Calculated properties

CsTl4Sb2 in Cmmm was studied in r2SCAN+rVV10, where its resistivity times mean free path along worst axis equals 50.7 ×10⁻¹⁶ Ω m².
Within r2SCAN, Cr5RhIr6 in Immm is found to have a mean Bader charge (Cr) of 0.98 e, a mean Bader charge (Rh) of -0.14 e and a mean Bader charge (Ir) of -0.79 e.
Within r2SCAN, Zr3AlO in Cmcm is found to have a unscreened plasma energy of free electrons of 3.61 eV, a least unscreened plasma energy over polarisations of 1.90 eV, a lowest plasmon of 16.24 eV, a sunlight absorbed by an opaque piece of 46 %, a daylight through a 10 nm film of 25 % and a width of hyperbolic range of 0.00 eV.
Within r2SCAN, V2C in P-3m1, no. 164 is found to have a states at the Fermi level of 0.35 per eV per atom.
Within r2SCAN, V2W3Cr2 in R-3m, no. 166 is found to have a site moments (V) of -0.57 μB and a site moments (Cr) of 0.74 μB.
Within r2SCAN shifted to the HSE06 gap, CaZn3(CO3)4 in R32, no. 155 is found to have an onset of direct absorption at 1 per μm of 6.78 eV, a theoretical onset above band gap of 0.77 eV, an onset of direct absorption at 10 per μm of 7.28 eV, a direct absorption at 589 nm of 0.00 per μm and an efficiency of an ideal solar cell 0.5 μm thick by direct absorption of 0.0 %.
KO2 in C2/c was studied in r2SCAN, where its volume equals 19.2 Å³/atom. Experiment gives KO2 (I4/mmm) a volume of 18.16 Å³/atom (diffraction).
Sr4PS2Cl in I4/mmm, no. 139 was studied in r2SCAN+rVV10 shifted to the HSE06 gap, where its refractive index at long wavelengths equals 2.22, its electronic permittivity equals 4.91, its refractive index at 589 nm equals 2.50, its birefringence at long wavelengths equals 0.030, its birefringence at 589 nm equals 0.115 and its onset of direct absorption at 1 per μm equals 2.03 eV.
Rb3As2Br6Cl3 in P-3m1, no. 164 was studied in r2SCAN+rVV10, where its electrons per atom (filled shells, Rb 4p) equals 6.0, its band centre from the valence band top (filled shells, Rb 4p) equals -9.88 eV, its electrons per atom (filled shells, As 4s) equals 1.9, its band centre from the valence band top (filled shells, As 4s) equals -9.67 eV, its electrons per atom (filled shells, As 4p) equals 2.4 and its electrons per atom (filled shells, Br 4p) equals 5.4.
Within r2SCAN, YbCr4Al8 in I4/mmm, no. 139 is found to have a sizes of spin moments (with spin-orbit coupling, Cr) of 2.93 μB.
Within HSE06, alpha-quartz-type FePO4 in P3121, no. 152 is found to have a theoretical band gap of 4.19 eV.
Within r2SCAN, Rb2Ti(IO3)6 in R-3 is found to have a distance to the next valence band of 0.13 eV.
NiSbO4 in I41md, no. 109 was studied in r2SCAN+U, where its plasmonic quality −ε1/ε2 at 633 nm equals 0.17, its sunlight absorbed by an opaque piece equals 69 %, its daylight through a 10 nm film equals 79 %, its width of hyperbolic range equals 0.00 eV and its mean interband ε2 from 800 to 2500 nm equals 11.
Within r2SCAN, PtCu6Ga2 in C2/c is found to have an energy of formation of -0.14 eV/atom.
Within r2SCAN, Hf2MoNi in P4/mmm is found to have an electrons per atom (filled shells, Hf 5d) of 3.0, a band centre from the Fermi level (filled shells, Hf 5d) of -2.17 eV, an electrons per atom (filled shells, Mo 4d) of 5.5, a band centre from the Fermi level (filled shells, Mo 4d) of -1.68 eV, an electrons per atom (filled shells, Ni 3d) of 8.8 and a band centre from the Fermi level (filled shells, Ni 3d) of -2.20 eV.
La8GaAl7O24 in Pm-3m, no. 221 was studied in r2SCAN, where its field gradient Vzz (La) equals 0.81 ×10²¹ V/m², its field gradient's asymmetry (La) equals 0.00, its quadrupole coupling size (La) equals 4.03 MHz, its highest NQR line (La) equals 0.863 MHz and its field gradient Vzz (Ga) equals 0.00 ×10²¹ V/m².
Y6IrBi2 in P-62m, no. 189 was studied in r2SCAN+rVV10, where its energy of formation equals -0.79 eV/atom.
Within r2SCAN, TaPt in Pmma, no. 51 is found to have a net moment of 0.00 μB/atom.
UCl3F in C2/m, no. 12 was studied in r2SCAN+rVV10, where its electron mass (along b) equals 4.7 m_e and its electron mass (along c) equals 9.1 m_e.
Within r2SCAN+rVV10, Ba2Au2SbAs in P-6m2, no. 187 is found to have a plasma frequency of 1.22 eV, a rms Fermi velocity of 5.21 ×10⁵ m/s, a resistivity times mean free path of 196 ×10⁻¹⁶ Ω m², a lowest plasma frequency of 0.23 eV, a highest plasma frequency of 1.49 eV and a resistivity times mean free path along best axis of 134 ×10⁻¹⁶ Ω m².
Within r2SCAN+U+rVV10, C2H7Cl2MnNO2 in C2/c, no. 15 is found to have a distance to the next valence band of its spin of 0.00 eV.
Within r2SCAN, Mg3Pd2Sn in P4/mmm, no. 123 is found to have a unscreened plasma energy of free electrons of 7.09 eV, a least unscreened plasma energy over polarisations of 6.50 eV, a lowest plasmon of 9.84 eV, a plasmonic quality −ε1/ε2 at 633 nm of 1.4, a sunlight absorbed by an opaque piece of 22 % and a daylight through a 10 nm film of 27 %.
Within r2SCAN+rVV10, HgN2Br2 in C2/m, no. 12 is found to have a quadrupole coupling size (Br) of 312 MHz and a highest NQR line (Br) of 156 MHz.
Within r2SCAN, CaNi2In3 in Cmcm, no. 63 is found to have a mean Bader basin volume (Ca) of 14.9 Å³, a mean Bader basin volume (Ni) of 16.7 Å³ and a mean Bader basin volume (In) of 23.3 Å³.
Cs2CdPdCl6 in I4/mmm, no. 139 was studied in r2SCAN+rVV10 shifted to the HSE06 gap, where its refractive index at 589 nm (across c) equals 2.29 and its refractive index at 589 nm (along c) equals 2.60.
Ba3Fe3O8 in Amm2 was studied in r2SCAN+U, where its states at the Fermi level equals 0.058 per eV per atom.
CsHoS2 in P63/mmc, no. 194 was studied in r2SCAN+rVV10, where its field gradient Vzz (Cs) equals -18.8 ×10²¹ V/m², its field gradient's asymmetry (Cs) equals 0.00, its quadrupole coupling size (Cs) equals 1.56 MHz, its highest NQR line (Cs) equals 0.333 MHz, its field gradient Vzz (S) equals -0.24 ×10²¹ V/m² and its field gradient's asymmetry (S) equals 0.00.
La3Pd7Au2 in R-3m, no. 166 was studied in r2SCAN (remark: metallic, and in good metals electrons carry most of the heat), where its bulk over shear modulus equals 3.70, its longitudinal sound speed equals 3.90 km/s, its transverse sound speed equals 1.74 km/s, its mean sound speed equals 1.96 km/s, its Debye temperature equals 216 K and its minimum lattice thermal conductivity equals 0.56 W/(m K).
Within r2SCAN, La3Au2N in Cmcm, no. 63 is found to have a states at the Fermi level per eV per atom of its element (La 5d) of 0.72, a states at the Fermi level per eV per atom of its element (La 4f) of 0.082, a states at the Fermi level per eV per atom of its element (Au 5d) of 0.048 and a states at the Fermi level per eV per atom of its element (N 2p) of 0.091.
Ba2CaFeV2F14 in C2/c, no. 15 was studied in r2SCAN+U, where its quadrupole coupling size (V) equals 9.69 MHz and its highest NQR line (V) equals 2.01 MHz.
Li2PrDyO2Se2 in P4mm, no. 99 was studied in r2SCAN shifted to the HSE06 gap (remark: 4f levels left out), where its onset of direct absorption at 1 per μm equals 4.35 eV, its theoretical onset above band gap equals 0.87 eV, its onset of direct absorption at 10 per μm equals 4.50 eV, its direct absorption at 589 nm equals 0.00 per μm and its efficiency of an ideal solar cell 0.5 μm thick by direct absorption equals 0.3 %.
W2MoTe2Se4 in P3m1, no. 156 was studied in HSE06, where its theoretical least direct gap equals 0.78 eV, its theoretical band gap with spin-orbit coupling equals 0.47 eV and its theoretical least direct gap with spin-orbit coupling equals 0.47 eV.